Calculated properties

hafnia [Pca2_1], -0.5% strain applied along the [100] axis by optPBE-vdW -> cell volume per atom 11 A^3/atom; vs measured: unstrained HfO2 (P21/c): volume = 11.53 Å³/atom (diffraction)
Zn2Cd2STeSe2 [Amm2] by DFT (PBEsol) -> cell volume per atom 26 A^3/atom
HfV2InC [P4/mmm] by SevenNet-0 (machine-learned potential) -> cell volume per atom 15 A^3/atom
Rb4AuI2Cl [P2/m] by DFT (PBEsol) -> cell volume per atom 43 A^3/atom
strontium peroxide [Immm], at a pressure of 10 GPa by vdW-DF3-opt2 -> cell volume per atom 14 A^3/atom; vs measured: SrO2 (I4/mmm) at ambient pressure: volume = 13.76 Å³/atom (diffraction)
cadmium metaborate [Cccm], +1.6% strain applied along the [100] axis by r²SCAN+D3(BJ)-ATM -> cell volume per atom 9 A^3/atom
Al2AsSb [R3m] by PET-OMAD-S (machine-learned potential) -> cell volume per atom 26 A^3/atom
AlReSi [P4/nmm] by PET-OMAD-S (machine-learned potential) -> cell volume per atom 13 A^3/atom
SrRa2S3 [Immm] by hybrid DFT (HSE06) -> cell volume per atom 33 A^3/atom
Ag3PdSc4 [P4/mmm] by MACE-MPA-0 (machine-learned potential) -> cell volume per atom 20 A^3/atom
MnCo3Se4 [P-43m] by DFT (PBEsol) -> cell volume per atom 17 A^3/atom
K2In2PbSn [P4mm] by MACE-MPA-0 (machine-learned potential) -> cell volume per atom 36 A^3/atom